Computed values

ordered Cd0.5Hg0.5Te (R3m), In_Hg defect, 1 in 7 by DFT (LDA) (remark: doubtful) => ΔE_sub 0.03 eV
Nb2BP (P63/mmc), (11-20) slab, 8.4 Å film by DFT-PBE => electronic density of states near the Fermi level (within about 0.2 eV) 0.593 states/eV per atom
Pt3Se4Te2 (C2/m) by DFT-PBE => electronic density of states near the Fermi level (within about 0.2 eV) 0.275 states/eV per atom
MnBi2Te4 (R-3m), isolated sheet, 1 layer by rSCAN => electron affinity χ 3.97 eV
Fe4Co (C2/c), (001) slab, 4.4 Å film by revPBE (remark: doubtful: it includes the strain energy of another functional's geometry) => surface energy σ 3.59 J/m²
Al5GaSe3S3, sheet by DFT-PBE (remark: doubtful) => unit-cell parameter b 19.14 Å
B2AsSb (P3m1), (11-20) slab, 3.6 Å film by DFT-PBE => VBM depth below vacuum 5.21 eV
CsCNS (Pnma), Ga_C defect, 1 in 8 by DFT-PBE => calculated max. energy gap near E_F 2.294 eV, calculated highest occupied to lowest unoccupied eigenvalue gap 0.507 eV
Ga5AlPAs5 (Pm), Zn_Ga defect (site 1 of 5), 1 in 10 by PET-OMat-S (machine-learned potential) => ΔE_sub 0.49 eV
W3Ag2 (Fmmm), (010) slab, 6.7 Å film by EAM (force field) => surface energy σ 1.77 J/m²
Hf4AlNbC6 (C2) by MACE-MPA-0 (machine-learned potential) => volume per atom 12.1 Å^3/atom
Al2PBr, sheet by SevenNet-l3i5 (machine-learned potential) => E_f -0.43 eV atom⁻¹
rock-salt SnTe (Fm-3m), Li_i^0 defect, 32-atom cell by DFT-r2SCAN => maximum displacement of a host atom from its unrelaxed position 0.300 Å
HfTi3O8 (P2/m), N substituting for O (site 1 of 4), 12.5% N by DFT (LDA) => cell parameter a 4.621 Å, unit-cell parameter b 3.005 Å, c lattice constant 9.306 Å, avg. dopant–NN distance (3 neighbors) 2.066 Å, ΔV_atom/V_atom 1.577 %
CuAl3 (C2/m), (010) surface, 4.2 Å film by DFT-PBEsol => work function Φ 4.44 eV
TiNb4CN4 (C2/m), V_Nb^0 defect (next to 2 C and 4 N), 30-atom cell by DFT-PBE => electronic density of states near the Fermi level (within about 0.4 eV) 0.380 states/eV per atom
ilmenite-type MnNiO3 (R-3), (0001) slab, 13.7 Å film by DFT-PBE (remark: not the ground state; doubtful) => mean distance to the closest neighbouring atom 1.911 Å, distance between the top and bottom atomic planes of the slab 12.09 Å, min. internuclear distance 1.842 Å
YScN2 (Pmmn), V_N^0 defect (next to 4 Sc and 2 Y), 32-atom cell, from the pure elements by DFT-r2SCAN => E_form 3.97 eV
Al2Cu (Pmmm), neutral Cu-on-Al antisite (next to 8 Al and 4 Cu), 36-atom cell, Al-rich by PET-OMat-S (machine-learned potential) => E_form -0.10 eV
CoAgCu2 (P3m1) by DFT-PBEsol => electronic density of states near the Fermi level (within about 0.4 eV) 0.717 states/eV per atom, spin polarization around the Fermi energy -55.25 %, largest single-site spin moment (m_max) 1.706 Bohr magnetons
NiClI (R3m) by LDA (VWN)+U => total magnetic moment per atom 0.67 μ_B/atom
HfNi3 (P63/mmc), (0001) surface, 12.9 Å film by DFT-PBE => mean distance to the closest neighbouring atom 2.542 Å, distance between the top and bottom atomic planes of the slab 10.61 Å, min. internuclear distance 2.485 Å
ordered InP0.5As0.5 (P3m1), (11-20) slab, 6.3 Å film by DFT-PBEsol => mean distance to the closest neighbouring atom 2.552 Å, distance between the top and bottom atomic planes of the slab 4.800 Å, min. internuclear distance 2.499 Å
ordered Sc0.5In0.5N (C2/m) by SevenNet-l3i5 (machine-learned potential) (remark: without LO-TO splitting) => maximum zone-center phonon frequency (no LO-TO splitting) 554 cm^-1
delafossite PtCoO2, (11-20) slab, 8.4 Å film by DFT-r2SCAN => calculated bandgap energy 0.00 eV [expt.: bulk PtCoO2 (delafossite 3R, R-3m): band gap 0 eV (metallic, no gap)]
Hg5S2Se2Te (Imm2), (100) surface, 6.5 Å film by DFT-PBEsol => calculated minimum direct energy gap 0.478 eV
InGaO3 (R32), V_In^0 defect, 40-atom cell by DFT-PBE => net spin magnetization integrated over the cell 2.999 Bohr magnetons, largest single-site spin moment (m_max) 0.424 Bohr magnetons
TiTaRu2 (P4/mmm), (110) surface, 4.4 Å film by DFT (LDA) => calculated bandgap energy 0.00 eV
Co2Cu (P-3m1) by DFT-PBEsol => mean magnitude of the group velocity on the Fermi surface 3.689 10⁵ m/s, spin polarization around the Fermi energy -56.02 %, Voigt–Reuss–Hill shear modulus 94.22 GPa, modulus of elasticity (Hill average) 245.5 GPa, single-crystal elastic constant C11 383.2 GPa, single-crystal elastic constant C12 147.8 GPa
FeCo2Ni3 (P4mm), (110) surface, 6.9 Å film by EAM (force field) => surface energy σ 1.89 J/m²
ordered Ga0.5Al0.5P0.5Sb0.5 (P3m1), (11-20) slab, 8.2 Å film by DFT-HSE06 => calculated minimum direct energy gap 1.932 eV
BaAl2P2 (P63/mmc) by DFT-PBE => lowest q = 0 optical phonon frequency ν_opt (minus sign if imaginary) 43.39 cm^-1